Formula	Space group	Case	Functional	Remark	Result	experiment
Ag2Se	I4/mmm	-	PBE	doubtful: it includes the strain energy of another functional's geometry	formation enthalpy -0.02 eV atom⁻¹	Ag2Se (P212121): formation enthalpy = -9 kcal/mol (298 K)
trigonal WAlN2	No. 156	under biaxial strain of +3% in the (0001) plane, other dimensions fixed	r2SCAN	-	calculated bandgap 0.00 eV	-
tetragonal Ge2SiC	No. 115	-	r2SCAN	-	V/N 16.4 Å³ per atom	-
HfMoN2	P-6m2	-3% uniaxial strain along [1-100]	PBEsol	-	electronic DOS in a window of about ±0.2 eV centered on the Fermi energy 0.252 states/eV per atom; mean Fermi velocity ⟨vF⟩ 2.932 10⁵ m/s	-
monoclinic ordered Sn0.5Si0.5O2	No. 5	pressure: 1.5 GPa	PBE	doubtful	direction-averaged hole mass mh (harmonic mean) 6.022 m0	-
orthorhombic SnGe2SiO8	No. 65	-	rigid-ion Morse (force field)	-	frequency of the lowest Γ-point optical mode (negative values denote imaginary frequencies) 120.0 cm⁻¹	-
orthorhombic Sr2HfZrO6	No. 25	-	PBEsol	-	V/N 14.0 Å³ per atom	-
TaMoS2Se2	P3m1	-1.5% biaxial strain in the (0001) plane	PW91	-	electronic DOS in a window of about ±0.2 eV centered on the Fermi energy 0.430 states/eV per atom	-
rhombohedral GaBP2	No. 160	biaxial ε∥ = +2%, (0001) plane	PBE+D4	-	strain energy 9.003 meV/atom; direction-averaged in-plane stress σip (positive for tension) 4.418 GPa	-
spinel ZnCr2Se4	-	-	LDA	-	V/N 19.7 Å³ per atom	-
rhombohedral NaLiNb2S6	No. 146	-	PBE	-	direction-averaged hole mass mh (harmonic mean) 1.249 m0	-
tetragonal ordered PtIn1.5Ga0.5	No. 115	pressure: 1.5 GPa	PBE	-	cell length a 4.466 Å; c lattice constant 6.361 Å; volumetric mass density 10.53 g/cm^3; nearest-neighbor distance averaged over all atoms 2.727 Å; smallest first-neighbour distance of platinum 2.696 Å; distance from platinum to the furthest atom in its first coordination sphere 2.788 Å	-
tetragonal NiSi2 (nickel disilicide)	No. 140	-	rVV10	-	electronic DOS in a window of about ±0.2 eV centered on the Fermi energy 0.345 states/eV per atom	-
MnGeS2	C2/m	-	PBE	-	V/N 18.6 Å³ per atom	-
cubic CoRh2O4 (cobalt rhodium oxide)	No. 227	biaxial ε∥ = +1%, (001) plane	PBEsol	-	largest atomic spin magnetic moment 2.296 Bohr magnetons; strain energy 1.618 meV/atom; direction-averaged in-plane stress σip (positive for tension) 2.648 GPa	unstrained CoRh2O4 (cubic spinel, Fd-3m): ordered moment = 3.11 μB (for Co, 4 K, neutron powder diffraction)
rhombohedral FeCo2Ni	No. 166	-	EAM (force field)	-	frequency of the lowest Γ-point optical mode (negative values denote imaginary frequencies) 86.60 cm⁻¹	-